Computed values

At the QSGW level, K2NaGeOF5 (space group I4mm) (+2.25% biaxial strain in the (110) plane) shows a calculated smallest direct gap of 8.614 eV.

At the DFT-PBEsol level, NbSbTi (space group I4mm, No. 107) shows an elastic modulus C13 of 92.44 GPa, an elastic modulus C33 of 308.1 GPa, an elastic modulus C44 of 80.95 GPa, a Poisson's ratio (Hill) of 0.269, a v_L (polycrystal) of 5.696 km s⁻¹ and a polycrystalline shear wave velocity of 3.204 km s⁻¹.

At the DFT-PBEsol level, GaIn6N8Sc (space group P3m1, No. 156) shows a calculated energy gap of 0.25 eV.

According to DFT-PBEsol, RuTa6Ti (space group I4/mmm, No. 139) has a mean atomic volume of 16.7 Å^3/atom.

At the DFT-PBEsol level, LuScSe2 (space group P-3m1) shows a calculated energy gap of 0.00 eV.

According to DFT-HSE06, CuSnSb2 (space group I-42d) (-0.75% biaxial strain in the (001) plane) has a DOS near E_F (about ±0.2 eV) of 0.457 states/eV per atom.

As measured, SnSe2 (CdI2 type (C6), P-3m1) at ambient pressure has a smallest direct gap of 1.62 eV (direct transition, optical absorption). According to B3PW91, 18R-tin diselenide (2 GPa) has a calculated smallest direct gap of 1.863 eV.

According to AM05, Ba2SnTeS6 (space group Pmn21) (remark: doubtful: it includes the strain energy of another functional's geometry) has a heat of formation of -0.94 eV/atom.

At the BEEF-vdW level, Ti4CrN5 (space group R-3m) shows a heat of formation of -1.41 eV/atom.

At the WC level, TaPt3 (space group Pm-3m) (-1% biaxial strain in the (110) plane) shows a DOS near E_F (about ±0.2 eV) of 1.242 states/eV per atom, a mean carrier speed at the Fermi energy of 2.572 10⁵ m/s, an energy difference ΔE with respect to the unstrained lattice of 3.216 meV atom⁻¹ and an avg. in-plane stress (+ = tension) of -3.252 GPa.

At the rev-vdW-DF2 level, Hf3N4Zr2 (space group C2/m, No. 12) (7.5 GPa) shows a DOS near E_F (about ±0.2 eV) of 0.357 states/eV per atom.

At the DFT-PBEsol level, Ni5PdIn9 (space group P31m) (remark: without LO-TO splitting) shows a highest phonon wavenumber at q = 0 (without LO–TO splitting) of 230 cm-1.

At the DFT-PBEsol level, CoB (space group Pnma) (+1.5% shear strain between [100] and [010]) (remark: doubtful: the average over energy may be far from the value at the Fermi level itself, and can even change the other way) shows a DOS near E_F (about ±0.2 eV) of 0.192 states/eV per atom.

According to DFT-r2SCAN, As2SbSn4 (space group C2, No. 5) (remark: doubtful: it includes the strain energy of another functional's geometry) has a configurational energy (I-42m ordering taken as zero) of 31.14 meV atom⁻¹.

According to PET-OMAD-S (machine-learned potential), Al3Bi8Ga5 (space group Amm2, No. 38) has a minimum optical phonon frequency ω_min at the Γ point (imaginary modes negative) of 26.92 cm-1.

According to SevenNet-0 (machine-learned potential), F6HgIr (space group R-3, No. 148) has a bulk elastic modulus of 12 GPa.

At the DFT-PBEsol level, Co2NiRu2 (space group I4mm, No. 107) (remark: doubtful) shows a magnetization M of 0.30 μB per atom.

According to MACE-MPA-0 (machine-learned potential), Cu6Ni (space group C2/m, No. 12) has a Hill shear modulus of 51.55 GPa, a VRH-averaged elastic modulus E of 137.5 GPa, a Poisson's ratio (Hill) of 0.334, a v_L (polycrystal) of 4.844 km s⁻¹, a polycrystalline shear wave velocity of 2.419 km s⁻¹ and an elastic Debye temperature θ_D of 354.4 K.

At the SevenNet-0 (machine-learned potential) level, Br4Cl2Cs2Ru (space group I4/mmm, No. 139) (remark: doubtful: it relaxed to a cell whose proportions differ from the given one's by over 8%) shows a mean atomic volume of 35.8 Å^3/atom.

When KOTl (C2/m) is measured, the volume is 23.41 Å³/atom (diffraction). According to DFT-r2SCAN, KOTl (space group C2/m, No. 12) has a mean atomic volume of 23.5 Å^3/atom.

According to DFT (LDA), AuCd-type MoPt (-1% uniaxial deformation along [100]) has a DOS near E_F (about ±0.2 eV) of 0.756 states/eV per atom and a mean carrier speed at the Fermi energy of 3.629 10⁵ m/s.

According to DFT-HSE06, Ge2NZr6 (space group P-31m, No. 162) ((11-20)-plane biaxial strain: +2%) has a DOS near E_F (about ±0.2 eV) of 0.619 states/eV per atom, an energy difference ΔE with respect to the unstrained lattice of 6.768 meV atom⁻¹ and an avg. in-plane stress (+ = tension) of 2.762 GPa.

According to DFT-r2SCAN, CsGd4O8Rb3 (space group R-3m, No. 166) has a minimum optical phonon frequency ω_min at the Γ point (imaginary modes negative) of 59.17 cm-1.

According to DFT-PBEsol, MgHg2Zn3Te6 (space group P3m1) (-2.4% biaxial strain in the (10-10) plane) has a calculated energy gap of 0.30 eV.

According to PBEsol+SOC, BiTeU (space group P4/nmm, No. 129) has a DOS near E_F (about ±0.2 eV) of 1.791 states/eV per atom, a largest local spin magnetic moment μ_spin of 2.086 μ_B and a magnitude of the largest atomic orbital magnetic moment of 3.185 μ_B.

According to optB86b-vdW, MnCo2Pt5Ni2 (space group P2/m) (remark: doubtful: it includes the strain energy of another functional's geometry) has a heat of formation of -0.12 eV/atom.

Experimentally, C24H56BiI9N4 (P-1) has an optical gap of 1.58 eV (absorption onset). At the DFT-HSE06 level, C24H56BiI9N4 (space group P-1, No. 2) shows a calculated smallest direct gap of 2.897 eV.

According to rev-vdW-DF2, Sn3S2Se2Te2 (space group P3m1) (P3m1 order with 33% unlike pairs) has a mean atomic volume of 27.0 Å^3/atom.

At the DFT-PBEsol level, Fe2Mn3Pd (space group P3m1, No. 156) (remark: not the ground state; doubtful) shows a heat of formation of 0.10 eV/atom.

At the DFT-r2SCAN level, AlCNbTi (space group P-3m1, No. 164) (P-3m1 ordering, 17% unlike pairs) shows a mean atomic volume of 14.2 Å^3/atom.

At the CHGNet 0.3.0 (machine-learned potential) level, Sc2MnCuSi4 (space group Amm2) (-1.2% biaxial strain in the (001) plane) shows a mean atomic volume of 14.4 Å^3/atom.

At the PET-OMat-S (machine-learned potential) level, Co4Ir2MoTa (space group Cmmm, No. 65) shows a mean atomic volume of 12.9 Å^3/atom.